Computed values

[PBE+D3(BJ)] AgP2TaSe6 (space group C2): average volume per atom = 23.2 A^3/atom
[r2SCAN] Ti2CuAl (space group Cmmm), at 4 GPa: average volume per atom = 14.6 A^3/atom
[PBE+U] Li2Mn9O19 (space group C2/m): average volume per atom = 11.0 A^3/atom
[CHGNet 0.3.0 (machine-learned potential)] ScPb2TaO6 (space group Pmm2), under biaxial strain of +1% in the (001) plane: average volume per atom = 14.3 A^3/atom
[PET-OMAD-S (machine-learned potential)] Ga2AlN3 (space group P3m1), ordered, space group P3m1, 33% unlike pairs: average volume per atom = 11.1 A^3/atom
[PBE] CsCl-type TiFe, under 2 GPa pressure: average volume per atom = 12.8 A^3/atom [expt.: TiFe (Pm-3m) at ambient pressure: volume 13.18 Å³/atom (diffraction)]
[PBE] MgGe3Zn2O6 (space group P3m1): average volume per atom = 15.7 A^3/atom
[PET-OMAD-S (machine-learned potential)] Sb2AsPO10 (space group C2): average volume per atom = 13.1 A^3/atom
[PBE] Cs2HgO2 (space group I4/mmm): average volume per atom = 30.2 A^3/atom [expt.: volume 27.46 Å³/atom (diffraction)]
[MACE-MPA-0 (machine-learned potential)] NbWMo3 (space group Fmm2), under biaxial strain of +2% in the (001) plane: average volume per atom = 16.5 A^3/atom
[PBEsol] ThCr2Si2-type LaCo2P2 (space group I4/mmm), under biaxial strain of +3% in the (110) plane: average volume per atom = 16.0 A^3/atom
[PBE] Si3C2 (space group Imm2), under 5 GPa pressure: average volume per atom = 11.7 A^3/atom
[MACE-MPA-0 (machine-learned potential)] Fe3Ni2 (space group Fmmm), under biaxial strain of +1% in the (001) plane: average volume per atom = 11.8 A^3/atom
[SevenNet-0 (machine-learned potential)] Ti3Sb (space group Pm-3n), -0.8% uniaxial strain along [001]: average volume per atom = 17.8 A^3/atom [expt.: unstrained Ti3Sb (Pm-3n): volume 17.76 Å³/atom (diffraction)]
[r2SCAN] Cs3La3Si2Cl4 (space group Cc): average volume per atom = 38.5 A^3/atom
[PBE] WFeB8 (space group C2/m): average volume per atom = 8.0 A^3/atom
[MACE-MPA-0 (machine-learned potential)] TaNb3As2Bi2 (space group Pmm2), +3% uniaxial strain along [001]: average volume per atom = 20.5 A^3/atom
[PBE] Ta2S5 (space group Cmmm): average volume per atom = 24.7 A^3/atom
[PBE] monoclinic Ba2BiTaO6: average volume per atom = 16.2 A^3/atom
[revPBE+D3] zinc-blende GaN: average volume per atom = 11.9 A^3/atom [expt.: GaN (P63mc): volume 11.52 Å³/atom (diffraction)]
[PBE] ordered W0.5Mo0.5O3 (space group C2/m): average volume per atom = 13.8 A^3/atom
[non-SCC DFTB (tight binding)] SiO2 (space group P6322), -0.75% biaxial strain in the (11-20) plane: average volume per atom = 14.5 A^3/atom [expt.: unstrained SiO2 (P3221): volume 12.57 Å³/atom (diffraction)]
[SevenNet-0 (machine-learned potential)] TiWSi4 (space group Amm2): average volume per atom = 14.1 A^3/atom
[PBEsol] InGaS3 (space group P63/mmc): average volume per atom = 21.1 A^3/atom